C14H18Br2N2S2 (P-1): theory against experiment

Volume
- experiment: 11.25 Å³/atom (291 K, diffraction)
- calculated, r²SCAN+rVV10: 10.43 Å³/atom